Calculations on the (11-20) surface of Hf2N2S in P63/mmc (5.3 Å film) with PBEsol yield a calculated direct gap E$_g$,dir of 1.506 eV.

Calculations on the (110) facet of TiTaSi$_4$ in F222 (8.3 Å slab) with PBEsol yield a density of electronic states g(E) within roughly 0.2 eV on either side of the Fermi level of 0.534 states/eV per atom.

With HSE06@PBE, we obtain for a sheet of Sn3ZnO4 in Pmm2 (1 layer) a calculated direct gap E$_g$,dir of 3.481 eV.

Calculations on the (001) facet of InGaAlN$_3$ in P2$_1$ (14.6 Å slab) with LDA yield a mean nearest-neighbour distance of 1.901 Å, a distance between the top and bottom atomic planes of the slab of 13.24 Å and a smallest interatomic separation of 1.777 Å.

Calculations on NaLi$_3$H$_8$N$_4$ in C2 with PBEsol yield an average volume per atom of 9 A^3/atom.

Calculations on the (010) facet of Pt$_2$SeTe$_3$ in Cm (8.0 Å slab) with PBEsol yield a work function φ of 4.9 eV.

With MACE-MPA-0 (machine-learned potential), we obtain for rock-salt TaC in Fm-3m a K$_0$ of 385 GPa. As measured, it has a bulk modulus of 330 GPa (298 K, isothermal).

Calculations on Na3LiS6 in Cm with PBE (remark: doubtful: it includes the strain energy of another functional's geometry) yield an enthalpy of formation of -0.6 eV atom⁻¹.

With r2SCAN, we obtain for an Al-for-Si substitution (Al$_{\mathrm{Si}}$) in chalcopyrite zinc silicon diarsenide (1/8 substitution) a unit-cell parameter a of 5.591 Å, a unit-cell edge length c of 11.05 Å, a mean distance between the dopant and its 4 nearest neighbours of 2.434 Å and a per-atom volume change ΔV/V$_0$ of 0.584 %.

Calculations on a Ge-for-Al substitution (Ge$_{\mathrm{Al}}$) in 3R-copper(I) aluminate (doped at 1 in 7, biaxially strained by +0.8% in the (0001) plane) with PBEsol yield a unit-cell parameter a of 2.874 Å, a unit-cell edge length c of 17.16 Å, a mean distance between the dopant and its 6 nearest neighbours of 1.946 Å and a per-atom volume change ΔV/V$_0$ of 1.622 %.

With PBE, we obtain for the (100) facet of GaAlN$_2$ in Pmn2$_1$ (9.5 Å slab) an electron affinity χ of 3.5 eV.

With r2SCAN, we obtain for the (110) surface of KNaSe in F-43m (5.2 Å film) a calculated direct gap E$_g$,dir of 2.463 eV.

Calculations on a neutral Zr vacancy in Li2ZrN2 in P-3m1 (45-atom cell) with PBEsol (remark: doubtful: the moment doesn't fit the electron count, so bands are partly filled on this k-mesh) yield a M$_{tot}$ per cell of 2.132 μB and a highest spin moment of any atom of 0.322 μB.

With PBEsol, we obtain for the neutral Sn vacancy (V$_{\mathrm{Sn}}$) (site 2 of 2) in Sn$_2$SiGe$_3$ in P3m1 (calculated in a cell of 24 atoms) a density of electronic states g(E) within roughly 0.4 eV on either side of the Fermi level of 0.291 states/eV per atom.

With PBEsol, we obtain for Ag$_2$Ti$_3$TeP$_6$O$_{24}$ in R3 an average volume per atom of 13 A^3/atom.

Calculations on SnGe3 in R3m with PBEsol yield a density of electronic states g(E) within roughly 0.4 eV on either side of the Fermi level of 0.085 states/eV per atom.

With PBE, we obtain for the (101) surface of RuCuAl4 in P4/mmm (10.0 Å film) a work function φ of 4.3 eV.

Calculations on rhombohedral double perovskite Ba$_2$BiTaO$_6$ with HSE06@PBE yield a calculated largest spacing between adjacent energy levels near the Fermi level of 3.689 eV and a calculated energy gap between occupied and unoccupied states of 3.689 eV. Experimentally, Ba2BiTaO6 (R-3) has a band gap of 3.2 eV (film, 40 nm, optical absorption).

Calculations on an ultrathin sheet of TaNI in P3m1 (2-layer slab) with vdW-DF-cx yield a density of electronic states g(E) within roughly 0.2 eV on either side of the Fermi level of 0.567 states/eV per atom.

Calculations on the (010) facet of WMoGeSi$_3$ in Amm2 (6.8 Å slab) with AM05 yield a work function φ of 4.2 eV.

With PBE, we obtain for CoWP in Pnma an average volume per atom of 12 A^3/atom.

With PBE+D3(BJ), we obtain for the (0001) facet of α-quartz germanium oxide in P3$_1$21 (9.6 Å slab) a calculated direct gap E$_g$,dir of 3.599 eV. As measured, bulk GeO2 (hexagonal, quartz type, P3121) has a band gap of 6.6 eV.

Calculations on a neutral Ga-on-P antisite in GaP in R-3m (28-atom cell, Ga-rich) with PBEsol yield a ΔE$_f$ of 1.3 eV.

With PW91, we obtain for corundum-type In2O3 in R-3c a calculated direct gap E$_g$,dir of 1.244 eV. Measurements on In2O3 (cubic bixbyite, Ia-3) find a band gap of 2.9 eV.

With PBEsol, we obtain for the (100) facet of D022 niobium trialuminide (3.8 Å slab) a density of electronic states g(E) within roughly 0.2 eV on either side of the Fermi level of 0.986 states/eV per atom.

Calculations on a Si-for-Al substitution (Si$_{\mathrm{Al}}$) (next to 6 Ni) in PtNi$_2$CuAl$_6$ in P3m1 (1/18 substitution) with PBEsol yield a substitution energy E$_{sub}$ of 0.3 eV.

Calculations on a thin film exposing the (110) face of metallic lithium (roughly 11 angstroms thick) with PBEsol yield a density of electronic states g(E) within roughly 0.2 eV on either side of the Fermi level of 0.530 states/eV per atom.

Calculations on the (10-10) facet of B8 magnesium telluride (11.0 Å slab) with LDA yield an ionisation energy of 5.8 eV.

With LDA, we obtain for the (010) facet of TiMo in Cmmm (7.0 Å slab) a calculated band-gap energy of 0.0 eV.

Calculations on the (100) facet of InGa$_2$N$_3$ in Cmc2$_1$ (5.0 Å slab) with HSE06@PBE yield a calculated direct gap E$_g$,dir of 2.220 eV.

With PBE, we obtain for the (111) facet of cubic diamond (carbon) (slab thickness 4.1 Å, H-passivated) a calculated direct gap E$_g$,dir of 3.028 eV. In the lab, bulk C (diamond, Fd-3m) shows a smallest direct gap of 7.3 eV (Γ25'v to Γ15c).

With PBE, we obtain for the (110) surface of LaOF in F-43m (4.1 Å film) a calculated direct gap E$_g$,dir of 4.166 eV.